DFT results

formula, space group, case, functional, volume [Å³ per atom], observed
CoAgCu4, C2/m, 2 + 2 superlattice, MACE-MPA-0 (machine-learned potential), 13.0, -
CrP, P63/mmc, -, LDA, 11.7, CrP (Pnma): volume 12.47 Å³/atom (diffraction)
Ca2GeSiN4, I-4, -, PET-OMat-S (machine-learned potential), 12.9, -
CaAg2, P6/mmm, -, PBEsol, 22.6, CaAg2 (Imma): volume 23.05 Å³/atom (diffraction)
BaSrSn2N4, P2221, 2 + 2 superlattice, r²SCAN, 17.8, -
W4RuRhAg2, Pmma, 2 + 2 superlattice, PBEsol, 15.1, -
Fe3Ge, Pm-3n, -, PBEsol, 11.7, Fe3Ge (P63/mmc): volume 12.21 Å³/atom (diffraction)
V6GaIr, Pm-3, 1 + 1 superlattice, MACE-MPA-0 (machine-learned potential), 13.6, -
WNi4, Immm, -, MACE-MPA-0 (machine-learned potential), 11.9, WNi4 (I4/m): volume 11.67 Å³/atom (diffraction)
cubic perovskite SrSiO3, -, -, r²SCAN, 9.8, "SrSiO3 (C2/c): volume 14.92 Å³/atom (293 K, diffraction)"
Y2Fe2In, Cmmm, -, PET-OMat-S (machine-learned potential), 21.0, -
CuInBr4, I-4, -, HSE06, 35.2, -